Computed values

Cu1 Ni1 (R-3m, no. 166), cell parameters taken from TiCu by GGA-PBEsol → ⟨vF⟩ 2.466 10⁵ m/s, spin polarization near the Fermi level -59.02 %, largest local magnetic moment (spin contribution) 0.402 Bohr magnetons
Co7 Cu1 (P4/mmm, no. 123), -1% (001) biaxial strain by GGA-PBEsol → magnetization M 1.41 μB/atom
F1 Mn1 Sb1 Sr1 (P4/nmm, no. 129), [001] axis strained uniaxially by -3% by PET-OMat-S (machine-learned potential) (remark: doubtful: it relaxed to a cell whose proportions differ from the given one's by over 8%) → volume per atom 23.5 A^3/atom
alpha-diplatinum silicide by r²SCAN → D(E) averaged from about 0.2 eV below to about 0.2 eV above EF 0.238 states/eV per atom, ⟨vF⟩ 11.09 10⁵ m/s
Mo3 S6 Te2 W1 (Imm2, no. 44), (010) biaxial strain, ε∥ = +3%, ε⊥ = 0 by rev-vdW-DF2 → strain energy per atom 24.20 meV atom⁻¹, mean in-plane stress σ∥ (positive = tensile) 6.240 GPa
cubic zinc(II) sulfide, P = 6 GPa by GW (G0W0 from PBE) → computed smallest direct gap 3.450 eV [measured: ZnS (β, F-43m) at ambient pressure: band gap 3.6 eV (0 K)]
N2 W1 Zr1 (Imm2, no. 44) by PET-OMat-S (machine-learned potential) → E_f -0.98 eV per atom
In4 S2 Se1 Te1 (P3m1, no. 156) by PET-OMAD-S+D3(BJ) (machine-learned potential) → bulk modulus B0 35 GPa
Fe4CoNi3 (I4/mmm), +3% uniaxial strain along [001] by GGA-PBE → magnetization M 1.72 μB/atom
Ge1 O4 Ti1 (Cmmm, no. 65) by PBEsol+U → VRH shear modulus G 119.8 GPa, VRH-averaged elastic modulus E 306.1 GPa
Mn1 Na1 O9 P3 (P-6c2, no. 188) by r²SCAN → largest local magnetic moment (spin contribution) 4.610 Bohr magnetons
Ge3 Pd1 Pt3 Si1 (Pm, no. 6) by r²SCAN → E_f -0.51 eV per atom
ordered NiGe0.5Si0.5 (Pmn21, no. 31), +1% (010) biaxial strain by GGA-PBE → D(E) averaged from about 0.2 eV below to about 0.2 eV above EF 0.274 states/eV per atom
Mo1 S4 Zr1 (P2/m, no. 10), P = 4 GPa by optB88-vdW → D(E) averaged from about 0.2 eV below to about 0.2 eV above EF 0.613 states/eV per atom
C1 N3 Nb4 (Cmmm, no. 65), [001]–[100] shear strain: +3% by vdW-DF → D(E) averaged from about 0.2 eV below to about 0.2 eV above EF 0.433 states/eV per atom, strain energy per atom 6.077 meV atom⁻¹, shear stress 5.697 GPa
Bi1 Se3 (R3m, no. 160) by PBE+D4 → D(E) averaged from about 0.2 eV below to about 0.2 eV above EF 0.715 states/eV per atom, ⟨vF⟩ 6.103 10⁵ m/s
Co4 Fe1 Mn1 Ni2 (P3m1, no. 156), +2% (0001) biaxial strain by GGA-PBEsol → volume per atom 10.7 A^3/atom
Al1 As2 Ga2 Sb1 (Imm2, no. 44) by r²SCAN → E_f -0.38 eV per atom
Ca1 Hf2 O6 Sr1 (P4/mmm, no. 123) by GGA-PBE → computed smallest direct gap 4.193 eV
Mn3 N1 Zn1 (Pm-3m, no. 221), -3% (001) biaxial strain by GGA-PBEsol → ρ 8.193 g/cm³, average nearest-neighbor distance ⟨dNN⟩ 1.974 Å, shortest bond length from Zn to its first coordination sphere 2.556 Å, longest center-to-vertex distance in the Zn coordination polyhedron 2.618 Å, out-of-plane strain normal to (001) 1.629 %
spinel magnesium chromite, P = 5 GPa by HSE → largest local magnetic moment (spin contribution) 2.922 Bohr magnetons [measured: MgCr2O4 (Fd-3m) at ambient pressure: ordered moment 2.63 μB (for Cr, 4.2 K)]
Co1 Mn1 Ni1 Ru1 (Pmmm, no. 47) by MACE-MPA-0 (machine-learned potential) → E_f 0.03 eV per atom
ideal β-cristobalite GeO2 (Fd-3m) by GLLB-SC (remark: doubtful) → hole effective mass (harmonic mean over directions) 1.482 m_0
ZnSnBr6 (R-3) by PET-OMat-S (machine-learned potential) → E_f -0.77 eV per atom
strontium metaplumbate (SrPbO3) (P3m1, no. 156) by PW91 (remark: doubtful) → D(E) averaged from about 0.2 eV below to about 0.2 eV above EF 0.063 states/eV per atom
Co2 Ta1 (Fd-3m, no. 227) by GGA-PBE → magnetization M 0.20 μB/atom
Al4Se3S (P3m1) by PBE+D3(BJ) → E_f -0.72 eV per atom
Co1 Fe2 Pd1 (P2/m, no. 10) by EAM (force field) → volume per atom 12.4 A^3/atom
Ir1 Si4 Ti3 (Pm, no. 6), +1% (001) biaxial strain by MACE-MPA-0 (machine-learned potential) → volume per atom 14.4 A^3/atom
F2 H1 In1 (P4/mmm, no. 123), -1.5% (001) biaxial strain by HSE06@PBE → computed bandgap 2.36 eV
CrBr3, sheet, +1% biaxial strain in its plane by optB86b-vdW → electron affinity 4.89 eV
Ba1 Hg1 S2 (R-3m, no. 166) by SevenNet-l3i5 (machine-learned potential) → volume per atom 39.9 A^3/atom [measured: Ba1 Hg1 S2 (Pmc21): volume 27.86 Å³/atom (296 K, diffraction)]